DFT results

Q: What does HSE06 give for NiAs-type IrSn (biaxially strained by -0.75% in the (11-20) plane)?
A: The mean atomic volume is 19.2 Å³ per atom.
Experiment gives unstrained IrSn (P63/mmc) a volume of 19.05 Å³/atom (diffraction).

Q: What does rVV10 give for copper(I) telluride (Cmcm, No. 63) (biaxially strained by -2% in the (010) plane)?
A: The mean atomic volume is 20.0 Å³ per atom.